First-principles data

HSE06@PBE run on ordered Ga0.25Al0.75N [Pm] finished: calculated band gap = 4.90 eV [experiment: Ga0.25Al0.75N (alloy, wurtzite, P63mc): band gap = 5.25 eV (film, 300 K, deep-UV photoluminescence)]
PET-OMAD-S (machine-learned potential) run on ZrHf2SiO8 [P-4m2], P = 1.5 GPa finished: volume = 10.4 Å³ per atom
PET-MAD-S 1.6 (machine-learned potential) run on AlCuPt2 [I-4m2] finished: bulk modulus = 189 GPa
DFT-PBEsol run on ordered Ga0.5Al0.5N [P3m1] finished: calculated band gap = 2.84 eV
DFT-PBEsol run on hexagonal Laves phase Fe2Ti, -2% biaxial strain parallel to (11-20) finished: calculated band gap = 0.00 eV
PET-OMat-S (machine-learned potential) run on RhMnB2P2 [Pm] finished: energy of formation = -0.13 eV per atom
PET-OMat-S (machine-learned potential) run on NbVO4 [Cmmm] finished: volume = 11.6 Å³ per atom
DFT-PBEsol run on α-Pb3V2O8 [C2] finished: volume = 14.9 Å³ per atom [experiment: Pb3V2O8 (R-3m): volume = 16.27 Å³/atom (diffraction)]
AM05 run on Nb2VCN2 [P3m1], in the TiNb2CN2 lattice finished: calculated band gap = 0.00 eV
DFT-HSE06 run on hexagonal WO3 [P6/mmm], P = 6 GPa finished: calculated smallest direct gap = 2.559 eV [experiment: WO3 (P21/c) at ambient pressure: smallest direct gap = 3.5 eV (direct optical gap, photoelectrochemical)]
DFT-r2SCAN run on vacancy-ordered double perovskite Cs2TeCl6, +2% biaxial strain parallel to (001) (remark: doubtful) finished: hole mass (harmonic mean over directions) = 2.341 m_e
DFT-PBE run on SiSn [P3m1], -0.5% biaxial strain in the (0001) plane finished: volume = 27.6 Å³ per atom
DFT-PBEsol run on Ga2GeSiO7 [Cm] finished: density = 4.817 g/cm³, mean distance to the nearest neighbour = 1.722 Å, lattice constant a = 6.397 Å, lattice constant b = 8.082 Å, lattice constant c = 4.936 Å, β of the conventional cell = 107.9 °
DFT-PBEsol run on cubic TaKO3 finished: volume = 12.7 Å³ per atom [experiment: volume = 12.69 Å³/atom (298 K, diffraction)]
DFT-PBEsol run on Li2Mg [Fd-3m], -1% biaxial strain parallel to (001) (remark: doubtful) finished: lowest optical phonon at the zone centre (negative if imaginary) = 57.09 cm⁻¹
DFT-PBE run on cubic BiK3 finished: shear modulus (Hill average) = 5.92 GPa, Young's modulus (Hill average) = 15.19 GPa, elastic constant C11 = 14.21 GPa, elastic constant C12 = 10.40 GPa, elastic constant C44 = 12.04 GPa, Poisson's ratio (Hill average) = 0.283